Computed values

PET-OMat-S (machine-learned potential) predicts that PdNiP (P-62m) has a heat of formation of -0.48 eV per atom.
Experimentally, unstrained InN (P63mc) has a band gap of 0.7 eV (approximate). PBEsol+D3(BJ) predicts that InN (+3.6% [0001]/[11̄00] shear strain) has a computed VBM–CBM gap of 0.00 eV.
RPBE gives SnC₂O₆ (C222) (remark: without LO-TO splitting) a highest phonon wavenumber at q = 0 (without LO–TO splitting) of 1102 1/cm.
MACE-MPA-0+D3(BJ) (machine-learned potential) predicts that wurtzite BeSe has a V/N of 17.3 Å³ per atom.
GGA-PBEsol predicts that CsRbPdIBr5 (Imm2) (+3% shear strain between [010] and [100]) (remark: doubtful: the gap is so narrow that the bands may be crossed or inverted) has a computed VBM–CBM gap of 0.09 eV.
HSE06@PBE gives Zn4Se3Te (Cm) (+3% uniaxial strain along [010]) a computed minimum direct energy gap of 1.691 eV.
rev-vdW-DF2 predicts that In3GaAl2N6 (Cm) (-2.4% biaxial strain in the (001) plane) has a conduction-band effective mass of 0.15 m0.
GGA-PBEsol predicts that Ag₂TaNbO₆ (R3) has a computed minimum direct energy gap of 1.709 eV.
PET-OMat-S (machine-learned potential) predicts that Fe2Pt3Pd3 (P4mm) (+2.4% biaxial strain in the (001) plane) has a V/N of 15.0 Å³ per atom.
LDA gives SnGeSi₂O₈ (P2/m) (ε_biax = -0.75% in the (001) plane) a computed minimum direct energy gap of 2.322 eV.
WC predicts that AgCu2 (P-3m1) has an electronic DOS in a window of about ±0.2 eV centered on the Fermi energy of 0.291 states/eV per atom and an average band velocity magnitude at EF of 11.22 10⁵ m/s.
r2SCAN+D4 predicts that Li3SI (R3) has a V/N of 21.0 Å³ per atom.
Experimentally, Ir (Fm-3m) has a C44 of 256 GPa (fcc, 298 K), a Poisson's ratio of 0.26 (fcc, 293 K), a longitudinal speed of sound of 5380 m/s (fcc, 293 K), a transverse speed of sound of 3.14 km/s (cubic, 0 K) and a Debye temperature of 425 K (fcc, 0 K). GGA-PBEsol predicts that Ir has an elastic stiffness coefficient c44 of 286.6 GPa, a Poisson's ratio (Hill) of 0.240, a vL (polycrystal) of 5.600 km s⁻¹, a S-wave velocity of the polycrystalline material of 3.276 km s⁻¹ and a Debye temperature derived from elastic moduli of 448.2 K.
Experimentally, unstrained CaCd2P2 (P-3m1) has a band gap of 1.58 eV (powder, photoluminescence). HSE06@PBE gives CaCd₂P₂ (P3̄m1) (ε_biax = +1% in the (0001) plane) a computed minimum direct energy gap of 1.605 eV.
PET-MAD-S 1.6 (machine-learned potential) gives ordered GaAs₀.₇₅P₀.₂₅ (Cm) a V/N of 22.2 Å³ per atom.
GGA-PBE predicts that a 2D sheet of VTe₂ has a mean nearest-neighbor separation of 2.705 angstrom and a separation of the outermost nuclei along the surface normal of 3.468 angstrom.